First-principles data

At the DFT (r2SCAN) level, Zn₂ZrMo₄N₈ (zinc zirconium molybdenum nitride) (P2/m) shows a shear modulus of 138 GPa and a Young's modulus of 353 GPa.
Experiment gives SrY2O4 (Pnma) a shear modulus of 64 GPa (polycrystal, 99% dense, ultrasonic pulse-echo) and a Young's modulus of 162 GPa (CaFe2O4 type, orthorhombic, ceramic, 298 K, about 99% dense, ultrasonic pulse-echo). At the r2SCAN+rVV10 level, CaFe2O4-type strontium yttrate shows a shear modulus of 70 GPa and a Young's modulus of 176 GPa.
At the DFT (r2SCAN) level, CoFe₂S₃ (cobalt iron sulfide) (Imm2) shows a shear modulus of 24 GPa and a Young's modulus of 64 GPa.
According to DFT (r2SCAN), AgPd₂Al₅O₁₀H₂ (R-3m) has a shear modulus of 81 GPa and a Young's modulus of 215 GPa.
At the r2SCAN+U level, Y₂Mo₂O₇ (yttrium molybdenum oxide) (I4₁/a) shows a shear modulus of 93 GPa and a Young's modulus of 242 GPa.
At the r2SCAN+rVV10 level, KSe₂ (potassium selenide) (Cmc2₁) shows a shear modulus of 8 GPa and a Young's modulus of 19 GPa.
At the DFT (PBEsol) level, Sc₃HfN₄ (scandium hafnium nitride) (Cmmm) shows a shear modulus of 180 GPa and a Young's modulus of 428 GPa.
According to DFT (r2SCAN), Sr3La2Al2O7(O2)2 (C2/c) has a shear modulus of 65 GPa and a Young's modulus of 167 GPa.